Compound & Space group & Case & observed & Theory & Remark & Result \\
\hline
triclinic GeMg$_{4}$N$_{8}$Si$_{3}$ & P1, #1 & - & - & hybrid DFT (HSE06) & - & calculated minimum direct band gap 5.510 eV \\
tetragonal K$_{2}$Se$_{4}$TaTl & I-42m, #121 & (001) biaxial strain, ε = -3.6% & - & hybrid DFT (HSE06) & - & calculated minimum direct band gap 2.824 eV \\
Sn2SiS2Se4 & P3m1 & at 3 GPa & - & MS2 & - & calculated minimum direct band gap 1.069 eV \\
orthorhombic ClH$_{2}$HgN & Pmma, #51 & under uniaxial strain of +0.5% in the [010] direction & - & HSE06+D3 & - & calculated minimum direct band gap 3.976 eV \\
monoclinic P$_{2}$S & P2$_{1}$/m, #11 & - & - & Hartree-Fock & - & calculated minimum direct band gap 5.958 eV \\
orthorhombic Bi$_{2}$Ca$_{2}$Cd & Cmc2$_{1}$, #36 & keeping the Sr$_{2}$CdBi$_{2}$ lattice & - & hybrid DFT (HSE06) & - & calculated minimum direct band gap 0.313 eV \\
rhombohedral hafnium disulfide & R-3m, #166 & at a pressure of 1.5 GPa & - & HSE06+D3 & - & calculated minimum direct band gap 2.851 eV \\
trigonal GaHSSi$_{2}$ & P3m1, #156 & - & - & TASK & - & calculated minimum direct band gap 2.076 eV \\
LiCuTe & F-43m & - & - & hybrid DFT (HSE06) & - & calculated minimum direct band gap 2.126 eV \\
δ-NOTa & - & (001) biaxial strain, ε = -1.5% & unstrained NOTa (C2/m): smallest direct gap = 2.59 eV (powder, optical) & WC & - & calculated minimum direct band gap 2.010 eV \\
monoclinic Al$_{3}$InN$_{2}$P$_{2}$ & Cm, #8 & - & - & hybrid DFT (HSE06) & doubtful & calculated minimum direct band gap 0.555 eV \\
rhombohedral AsClSr$_{2}$ & R-3m, #166 & +3% equibiaxial strain in (0001), other strain components zero & - & vdW-DF2 & - & calculated minimum direct band gap 0.903 eV \\
InAl4As2Sb3 & Cm & +1% uniaxial strain along [010] & - & optB88-vdW & - & calculated minimum direct band gap 0.949 eV \\
scheelite zirconium germanate & - & (001) biaxial strain, ε = -1.5% & - & TPSS & - & calculated minimum direct band gap 4.582 eV \\
rhombohedral Cd$_{3}$Mg$_{2}$Se$_{3}$Te$_{2}$ & R3m, #160 & under uniaxial strain of -1.2% in the [0001] direction & - & hybrid DFT (HSE06) & - & calculated minimum direct band gap 1.286 eV; ΔE vs. the undeformed cell 0.785 meV per atom; uniaxial stress (+ tensile, − compressive) -0.680 GPa \\
trigonal AsGa$_{3}$P$_{2}$ & P3m1, #156 & (0001) biaxial strain, ε = -1.5% & - & GW (G0W0 from PBE) & - & calculated minimum direct band gap 1.921 eV \\